tetragonal La₂ZnO₄ in I4/mmm, tetragonal by PBE+D3+U => mean electron mass 0.58 m_e
monoclinic ordered W₀.₅Mo₀.₅Te₂ in Cm, monoclinic, 2D sheet, 1L by r2SCAN => ionization energy 4.94 eV
orthorhombic ordered CoBr₀.₅Cl₂.₅ in Amm2, orthorhombic by HSE06 (remark: doubtful: it includes the strain energy of another functional's geometry) => energy of mixing from CoCl3 and CoBr3 in the P63/mcm structure 0.416 meV/atom
ZnO by LDA => calculated smallest direct gap 0.619 eV; vs lab value: band gap 3.2 eV (300 K)
rhombohedral ordered In₀.₅Ga₀.₅As₀.₅Sb₀.₅ in R3m, rhombohedral by PET-MAD-S 1.6 (machine-learned potential) => volume 28.6 Å³/atom
anatase HfO₂(110) slab, 4.2 Å thick film by HSE06@PBE => calculated band gap 4.45 eV; vs lab value: bulk HfO2 (phase not stated): band gap 5.5 eV (approximate)
HfTiSi4 in P-1 by r2SCAN => density of states within about 0.4 eV of the Fermi level 0.253 states/eV per atom
monoclinic Ge₂BiSbTe₂Se₃ in Cm, monoclinic by PET-MAD-S 1.6 (machine-learned potential) => highest zone-centre vibration of the computed cell 195.8 cm⁻¹
orthorhombic ordered Hf₀.₅Zr₀.₅TiN in Cmmm, orthorhombic by PBEsol => density of states within about 0.4 eV of the Fermi level 0.509 states/eV per atom
monoclinic ordered InTe₀.₅Se₀.₅ in Cm, monoclinic, 2D sheet, 1L by MACE-MPA-0+D3(BJ) (machine-learned potential) => cleavage energy 0.30 J/m2
YSc2AlN4 in Cm by PBEsol => lowest optical phonon at the zone centre (negative if imaginary) 178.6 cm⁻¹
monoclinic In₃Al₂ScN₆(010) slab in C2/m, monoclinic, 9.4 Å thick film by vdW-DF2 => work function 4.94 eV
cubic ordered KTa₀.₅Nb₀.₅O₃ in Fm-3m, cubic by SevenNet-0+D3(BJ) (machine-learned potential) => volume 13.0 Å³/atom
Cu2WS4 in P-42m by PBE+D3(BJ) => lattice constant a 5.379 Å, lattice constant c 5.065 Å, density 4.976 g/cm³, mean distance to the nearest neighbour 2.261 Å, mean spacing of the layers 5.065 Å; vs lab value: a = 5.415, c = 5.255 Å (powder XRD)
monoclinic ordered Ge₀.₅Si₀.₅P in Cm, monoclinic by LDA (remark: doubtful: the gap is so narrow that the bands may be inverted) => hole mass (harmonic mean over directions) 0.304 m_e
tetragonal GaCuBaP₂(100) slab in I-4m2, tetragonal, 7.9 Å thick film by PBE => electron affinity 3.35 eV